First-principles data

1. Au$_{2}$AgZn (P4/mmm), P = 3 GPa: DFT (PBEsol) density of states within about 0.2 eV of the Fermi energy 0.270 states/eV per atom, mean Fermi speed 10.51 10⁵ m/s
2. Pd$_{2}$Cd$_{5}$Ag (Cmmm): r²SCAN+SOC density of states within about 0.2 eV of the Fermi energy 0.305 states/eV per atom
3. RuRh4Al5 (P4/m): LAK density of states within about 0.2 eV of the Fermi energy 0.142 states/eV per atom
4. TaSi2C3 (P3m1), -1% uniaxial strain along [0001]: LDA+SOC density of states within about 0.2 eV of the Fermi energy 0.405 states/eV per atom
5. Mo$_{5}$W (P4/mmm), with the lattice vectors of Ta$_{5}$W: HISS density of states within about 0.2 eV of the Fermi energy 0.404 states/eV per atom
6. ScTiAl6 (P-6m2): LDA (VWN) density of states within about 0.2 eV of the Fermi energy 0.470 states/eV per atom
7. MoN (P63/mmc), +1% uniaxial strain along [0001], other dimensions held: r²SCAN+D3(BJ) density of states within about 0.2 eV of the Fermi energy 0.351 states/eV per atom, elastic strain energy 2.371 meV/atom, uniaxial stress σ (positive in tension) 7.633 GPa
8. MnP-type NiSi (Pnma), +4.5% biaxial strain in the (001) plane, other dimensions held: optB86b-vdW density of states within about 0.2 eV of the Fermi energy 0.278 states/eV per atom, elastic strain energy 54.33 meV/atom, mean in-plane stress σ$_{∥}$ (positive = tensile) 14.44 GPa
9. V2GaN (P63/mmc): BLYP density of states within about 0.2 eV of the Fermi energy 0.812 states/eV per atom
10. Cu, uniaxial strain ε = -1% along [001]: HISS density of states within about 0.2 eV of the Fermi energy 0.209 states/eV per atom, mean Fermi speed 15.57 10⁵ m/s
11. NbPt3 (P63/mmc), on the lattice of NbIr3: DFT (LDA) density of states within about 0.2 eV of the Fermi energy 0.652 states/eV per atom
12. MoAg (P2$_{1}$/m): HSE12s+SOC density of states within about 0.2 eV of the Fermi energy 0.380 states/eV per atom
13. TiPdGe (P-62m), +1.2% biaxial strain in the (0001) plane: rSCAN density of states within about 0.2 eV of the Fermi energy 0.405 states/eV per atom
14. VIr$_{2}$Zn (P4/mmm), P = 4 GPa: DFT (PBEsol) density of states within about 0.2 eV of the Fermi energy 0.738 states/eV per atom, mean Fermi speed 5.128 10⁵ m/s
15. Hf$_{2}$PSe$_{2}$ (R$\bar{3}$m): optB88-vdW density of states within about 0.2 eV of the Fermi energy 0.298 states/eV per atom
16. CrZnSn$_{2}$O$_{6}$ (R3): hybrid DFT (HSE06) density of states within about 0.2 eV of the Fermi energy 0.114 states/eV per atom, spin polarization near the Fermi level 58.81 %, maximum site-projected spin moment 2.991 μ_B
17. Hf$_{2}$Se (P6$_{3}$/mmc): DFT (r2SCAN) density of states within about 0.2 eV of the Fermi energy 0.363 states/eV per atom
18. Sn$_{2}$GePb$_{5}$ (Cmm2), +3% biaxial strain parallel to (001): DFT (r2SCAN) density of states within about 0.2 eV of the Fermi energy 0.210 states/eV per atom, elastic strain energy 7.955 meV/atom, mean in-plane stress σ$_{∥}$ (positive = tensile) 1.125 GPa
19. Nb$_{6}$Cr (C2/m), uniaxial strain ε = +1% along [100]: r²SCAN+rVV10 density of states within about 0.2 eV of the Fermi energy 1.218 states/eV per atom, elastic strain energy 0.401 meV/atom, uniaxial stress σ (positive in tension) 0.672 GPa
20. HfZn3 (Pm-3m): hybrid DFT (HSE06) density of states within about 0.2 eV of the Fermi energy 0.503 states/eV per atom, mean Fermi speed 5.888 10⁵ m/s
21. Pd$_{2}$AsTe (P$\bar{6}$m2): AM05 density of states within about 0.2 eV of the Fermi energy 0.512 states/eV per atom, mean Fermi speed 5.714 10⁵ m/s
22. RuPd (P4/nmm): DFT (r2SCAN) density of states within about 0.2 eV of the Fermi energy 0.998 states/eV per atom, mean Fermi speed 4.762 10⁵ m/s, isotropically averaged Drude plasma energy 7.263 eV, in-plane Drude plasma frequency 8.087 eV, intraband plasma frequency ω$_{p}$ (E ∥ c) 5.242 eV, product of resistivity and electron mean free path, averaged over directions 5.255 10⁻¹⁶ Ω m²
23. SrPdSb (P$\bar{6}$m2), uniaxial strain ε = +3% along [1$\bar{1}$00]: r²SCAN-L density of states within about 0.2 eV of the Fermi energy 0.544 states/eV per atom, mean Fermi speed 5.595 10⁵ m/s, elastic strain energy 6.570 meV/atom, uniaxial stress σ (positive in tension) 2.411 GPa
24. IrPdCuAl (F$\bar{4}$3m): N12 density of states within about 0.2 eV of the Fermi energy 0.357 states/eV per atom, mean Fermi speed 5.726 10⁵ m/s, G$_{H}$ 72.92 GPa, isotropic Young's modulus in the Voigt–Reuss–Hill (VRH) scheme 195.2 GPa, stiffness matrix element C11 256.5 GPa, stiffness matrix element C12 174.0 GPa
25. Mo$_{3}$RhAl$_{4}$ (Cmmm): DFT (LDA) density of states within about 0.2 eV of the Fermi energy 0.604 states/eV per atom
26. YGe$_{3}$ (Pm$\bar{3}$m): WC density of states within about 0.2 eV of the Fermi energy 0.510 states/eV per atom
27. SrPdAg4 (P-6m2): LDA (VWN) density of states within about 0.2 eV of the Fermi energy 0.286 states/eV per atom
28. Nb (Im-3m), +1.5% uniaxial strain along [001], other dimensions held: DFT (r2SCAN) density of states within about 0.2 eV of the Fermi energy 1.499 states/eV per atom, mean Fermi speed 5.669 10⁵ m/s, isotropically averaged Drude plasma energy 9.130 eV, in-plane Drude plasma frequency 9.167 eV, intraband plasma frequency ω$_{p}$ (E ∥ c) 9.057 eV, product of resistivity and electron mean free path, averaged over directions 4.016 10⁻¹⁶ Ω m² [experimental value: unstrained Nb (Im-3m): plasma energy = 7.21 eV (from infrared Drude fit, optical), plasma energy = 7.91 eV (from infrared Drude fit, optical), product of resistivity and mean free path = 3.7 10⁻¹⁶ Ω m² (the empirical constant of Goodman and Kuhn)]
29. Cd$_{3}$Pt$_{4}$In (I4/mmm): DFT (r2SCAN) density of states within about 0.2 eV of the Fermi energy 0.247 states/eV per atom
30. Ti2RuZn (P4/mmm), +2% uniaxial strain along [001]: M06-SX density of states within about 0.2 eV of the Fermi energy 0.147 states/eV per atom
31. Zr3TiC (Pm-3m): DFT (r2SCAN) density of states within about 0.2 eV of the Fermi energy 1.225 states/eV per atom, isotropically averaged Drude plasma energy 3.434 eV, product of resistivity and electron mean free path, averaged over directions 11.87 10⁻¹⁶ Ω m²
32. HfPd$_{5}$ (Cmmm), with the lattice vectors of TiPd$_{5}$: DFT (LDA) density of states within about 0.2 eV of the Fermi energy 0.421 states/eV per atom